{"compound": "LiBeP", "space_group": "No. 129", "system": "biaxially strained by +1.5% in the (001) plane, cell otherwise fixed", "method": "GGA-PBE", "ΔE vs. the undeformed cell [meV/atom]": 3.055, "mean in-plane stress σ_∥ (positive = tensile) [GPa]": 2.542}
{"compound": "GaAlB2N4", "space_group": "No. 187", "system": "pressurized to 1 GPa", "method": "PBE+D3(BJ)", "hole effective mass (harmonic mean over directions) [m0]": 0.554}
{"compound": "B4 ZnO", "system": "under uniaxial strain of -0.5% in the [11-20] direction", "method": "GGA-PBEsol", "a [Å]": 3.239, "unit cell dimension c [Å]": 5.233, "mass per unit volume [g/cm3]": 5.705, "mean distance to the closest neighbouring atom [Å]": 1.972, "shortest O–neighbor distance in the first coordination shell [Å]": 1.972, "maximum distance from O to its first-shell neighbors [Å]": 1.979, "lab value": "unstrained ZnO (wurtzite, P63mc): a = 3.249, c = 5.207 Å (298 K, natural zincite), density 5.7 g/cm³ (300 K)"}
{"compound": "rock-salt SnS", "method": "PET-OMAD-S (machine-learned potential)", "bulk modulus K [GPa]": 62, "lab value": "SnS (Pnma): bulk modulus 36.6 GPa (synchrotron powder XRD under pressure)"}
{"compound": "Sc2InAlN4", "space_group": "Pmmm", "system": "at 20 GPa", "method": "GGA-PBE", "conduction-band effective mass [m0]": 0.25}
{"compound": "LiNbO3", "space_group": "No. 33", "system": "+1.2% isotropic strain within the (001) plane", "method": "GGA-PBEsol", "maximum distance from Li to its first-shell neighbors [Å]": 2.588, "lattice strain Δd/d_0 of the (001) planes [%]": -0.664}
{"compound": "AgAuTe", "space_group": "No. 63", "system": "-4.5% uniaxial deformation along [001], cell otherwise fixed", "method": "GGA-PBEsol", "remark": "without LO-TO splitting", "highest phonon wavenumber at q = 0 (without LO–TO splitting) [cm⁻¹]": 190}
{"compound": "B32 NaTl", "system": "+1% isotropic strain within the (110) plane", "method": "PBE+D4", "density of electronic states g(E) within roughly 0.2 eV on either side of the Fermi level [states/eV per atom]": 0.402, "average band velocity magnitude at E_F [10⁵ m/s]": 6.767, "ΔE vs. the undeformed cell [meV/atom]": 0.701, "mean in-plane stress σ_∥ (positive = tensile) [GPa]": 0.375}
{"compound": "ZrN", "space_group": "No. 194", "method": "r²SCAN", "lowest optical phonon frequency at Γ (imaginary shown as negative) [cm⁻¹]": 174.7}
{"compound": "PdPt2Si3", "space_group": "No. 99", "method": "SevenNet-l3i5 (machine-learned potential)", "ΔE_f [eV per atom]": -0.5}
{"compound": "Th2Zn", "space_group": "No. 140", "method": "r²SCAN", "remark": "without LO-TO splitting", "highest phonon wavenumber at q = 0 (without LO–TO splitting) [cm⁻¹]": 155}
{"compound": "CaMg14Zr", "space_group": "P-6m2", "method": "r²SCAN", "remark": "doubtful: it includes the strain energy of another functional's geometry", "ΔE_f [eV per atom]": 0.0}
{"compound": "KMgSb", "space_group": "No. 129", "method": "GGA-PBE", "remark": "doubtful", "hole effective mass (harmonic mean over directions) [m0]": 0.519}
{"compound": "MoReS4", "space_group": "P-3m1", "method": "PBE+D3(BJ)", "ΔE_f [eV per atom]": -0.7}
{"compound": "CoCuIn", "space_group": "P3m1", "system": "-1% biaxial strain in the (0001) plane", "method": "MACE-MPA-0 (machine-learned potential)", "volume per atom [Å3/atom]": 14}
{"compound": "ZrGeSiN4", "space_group": "No. 6", "method": "r²SCAN", "computed direct band gap [eV]": 2.523}
{"compound": "RbP2BiSe6", "space_group": "No. 4", "method": "PBE+D3(BJ)", "remark": "doubtful", "hole effective mass (harmonic mean over directions) [m0]": 1.932}
{"compound": "rock-salt ScN", "method": "BLYP", "bulk modulus K [GPa]": 184, "lab value": "bulk modulus 221 GPa (powder, synchrotron XRD in a diamond anvil cell to 53.9 GPa)"}
{"compound": "GeHfO3", "space_group": "Pm-3m", "system": "at 3 GPa", "method": "GGA-PBEsol", "volume per atom [Å3/atom]": 13}
{"compound": "Al7PAs6", "space_group": "No. 160", "method": "GGA-PBE", "mass per unit volume [g/cm3]": 3.436, "mean distance to the closest neighbouring atom [Å]": 2.457, "a [Å]": 4.028, "unit cell dimension c [Å]": 69.06, "Al-site bond length averaged over the 4 nearest neighbours [Å]": 2.467}
{"compound": "AlB2As3", "space_group": "P-3m1", "method": "PBE+D3(BJ)", "volume per atom [Å3/atom]": 16}
{"compound": "BaPbSn2O6", "space_group": "No. 38", "method": "WC", "remark": "doubtful: it includes the strain energy of another functional's geometry", "ΔE_f [eV per atom]": -1.8}
{"compound": "ordered Ge2.5Si0.5N4", "space_group": "No. 6", "method": "HSE06@PBE", "computed E_gap [eV]": 3.6}
{"compound": "Ti2MoFe", "space_group": "No. 10", "method": "GGA-PBE", "magnetic moment [μB/atom]": 0.1}
{"compound": "Ti4Pt3NiGe4", "space_group": "R3m", "system": "-1.5% biaxial strain in the (0001) plane", "method": "GGA-PBEsol", "remark": "doubtful", "conduction-band effective mass [m0]": 2.12}
{"compound": "ZrCuSi2", "space_group": "P4/nmm", "method": "GGA-PBEsol", "computed E_gap [eV]": 0.0}
{"compound": "CuP2", "space_group": "No. 14", "system": "-0.5% isotropic strain within the (010) plane", "method": "GGA-PBE", "maximum distance from Cu to its first-shell neighbors [Å]": 2.477}
{"compound": "Na2MgF4", "space_group": "I4/mmm", "method": "PBE+D3(BJ)", "ΔE_f [eV per atom]": -3.1}
{"compound": "YCo3Ga2", "space_group": "No. 191", "method": "GGA-PBE", "max. atomic spin moment m_s [μ_B]": 0.840}
{"compound": "corundum V2O3", "space_group": "R-3c", "method": "GGA-PBEsol", "remark": "doubtful", "density of electronic states g(E) within roughly 0.2 eV on either side of the Fermi level [states/eV per atom]": 0.303, "spin polarisation in the vicinity of the Fermi level [%]": 19.84}
{"compound": "Mo3Ru5", "space_group": "No. 25", "system": "-3% isotropic strain within the (001) plane", "method": "r²SCAN", "density of electronic states g(E) within roughly 0.2 eV on either side of the Fermi level [states/eV per atom]": 0.958, "ΔE vs. the undeformed cell [meV/atom]": 45.41, "mean in-plane stress σ_∥ (positive = tensile) [GPa]": -17.35}
{"compound": "IrPtGe2", "space_group": "No. 31", "system": "pressurized to 12 GPa", "method": "DFT-LDA", "density of electronic states g(E) within roughly 0.2 eV on either side of the Fermi level [states/eV per atom]": 0.145}